Computed values

compound & symmetry & system & functional & remark & mean atomic volume [Å³/atom] & measured \\
\hline
Cd$_{6}$S$_{3}$Se$_{2}$Te & C2/m & - & PBEsol & - & 21.8 & - \\
Ca$_{2}$LaTaO$_{6}$ & R$\bar{3}$ & under biaxial strain of +0.8% in the (0001) plane & r2SCAN+rVV10 & - & 14.5 & - \\
TaNbCSe$_{2}$ & P3m1 & - & r2SCAN+rVV10 & - & 17.5 & - \\
HfS2 & R-3m & at 0.5 GPa & vdW-DF2 & - & 24.4 & - \\
Ba$_{2}$FeH$_{6}$ & Fm$\bar{3}$m & - & PBEsol & - & 13.1 & - \\
CsSrH$_{2}$F & P4/mmm & - & r2SCAN+D3(BJ)-ATM & - & 22.1 & - \\
CaO$_{2}$ & Cmcm & under biaxial strain of +1.5% in the (001) plane & r2SCAN & - & 14.4 & - \\
Mg$_{2}$ZnO$_{3}$ & I4/mmm & - & PBEsol & - & 9.5 & - \\
Ga5N2As3 & I-4m2 & - & r2SCAN-L & - & 17.6 & - \\
Ba$_{2}$Pt$_{2}$SnSbGe$_{4}$ & Amm2 & - & PET-OMAD-S (machine-learned potential) & - & 23.0 & - \\
CaTiSb$_{2}$ & R3m & - & r2SCAN & - & 26.6 & - \\
Ba$_{2}$NaIn & Fm$\bar{3}$m & - & PET-OMAD-S (machine-learned potential) & - & 39.7 & - \\
Ga2Al2PSbAs2 & Fmm2 & - & r2SCAN & - & 23.6 & - \\
Fe$_{3}$GaSi$_{2}$ & P6/mmm & - & HSE06 & - & 14.1 & - \\
InAl$_{2}$NAs$_{2}$ & Cm & at p = 12 GPa & r2SCAN+SOC & - & 17.4 & - \\
KNaZn2Sb2 & P-3m1 & - & r2SCAN & - & 28.4 & - \\
Cu$_{2}$ThSb$_{2}$ & P$\bar{3}$m1 & - & PBEsol & - & 22.7 & - \\
InBiO$_{4}$ & Cmmm & under biaxial strain of -1.5% in the (001) plane & LDA & - & 12.9 & - \\
gamma-Si$_{3}$N$_{4}$ & Fd$\bar{3}$m & under biaxial strain of +2% in the (111) plane & HSE06 & - & 8.5 & unstrained Si3N4 (P63/m): volume 10.39 Å³/atom (150 K, diffraction) \\
CaSc$_{2}$Te$_{3}$ & P$\bar{3}$m1 & - & SevenNet-l3i5 (machine-learned potential) & - & 27.7 & - \\
Hg2MgSTe2 & Cm & - & r2SCAN & - & 31.3 & - \\
P$_{2}$O & Pnma & - & r2SCAN+D3(BJ) & doubtful & 14.8 & - \\
Si$_{2}$CSn & Fmm2 & under biaxial strain of -3% in the (010) plane & r2SCAN & - & 17.9 & - \\
ordered GaP$_{0.8}$As$_{0.2}$ & I$\bar{4}$m2 & - & r2SCAN & - & 20.7 & - \\
SnBrI3 & P21 & - & PET-OMAD-S+D3(BJ) (machine-learned potential) & - & 38.1 & - \\
CaMgAl & P$\bar{6}$2m & - & PBEsol & - & 25.0 & - \\
Cd$_{3}$PBrI$_{2}$ & Pm & - & r2SCAN & - & 35.5 & - \\
fluorite-type PtIn$_{2}$ & - & under biaxial strain of +1.2% in the (111) plane & PBEsol & - & 21.8 & unstrained PtIn2 (Fm-3m): volume 21.37 Å³/atom (diffraction) \\
C$_{3}$Si$_{7}$ & I$\bar{4}$m2 & - & PBEsol & - & 14.5 & - \\
Mg2ZnN2 & I4/mmm & at 4 GPa & PET-OMat-S (machine-learned potential) & - & 11.8 & - \\
Sc$_{4}$Bi$_{2}$AsTe & Cmmm & - & r2SCAN & - & 25.1 & - \\
ordered Hf$_{0.25}$Zr$_{0.75}$Pt$_{2}$ & Immm & - & r2SCAN & - & 17.4 & - \\